Task: estimate the PET-MAD-S 1.6+D3(BJ) (machine-learned potential) result for ZrCuLiS₃ (Cmcm) (+0.75% (001) biaxial strain).
Answer: volume 18 Å3/atom

Task: estimate the revTPSS result for AlInN₂ (R3m).
Answer: volume 13 Å3/atom

Q: What does PET-MAD-S 1.6 (machine-learned potential) give for Au₂CaSi₂ (I4/mmm) (P = 6 GPa)?
A: The volume is 18 Å3/atom.
In experiments on Au2CaSi2 (I4/mmm) at ambient pressure, the volume is 18.70 Å³/atom (diffraction).

Task: estimate the DFT (PBEsol) result for TiVGe₂Si₂ (F222).
Answer: volume 14 Å3/atom

Q: What does PET-OMAD-S (machine-learned potential) give for CrWO₆ (P4/mbm)?
A: The volume is 12 Å3/atom.

Task: estimate the DFT-LDA result for 2H-tungsten diselenide.
Answer: volume 20 Å3/atom
When WSe2 (P63/mmc) is measured, the volume is 20.26 Å³/atom (diffraction).

Q: What does DFT-LDA give for InAlO3 (R3c) (+1% biaxial strain in the (10-10) plane)?
A: The volume is 10 Å3/atom.

Q: What does DFT (PBE) give for BaCuSnO4 (I4mm) (at 8 GPa)?
A: The volume is 14 Å3/atom.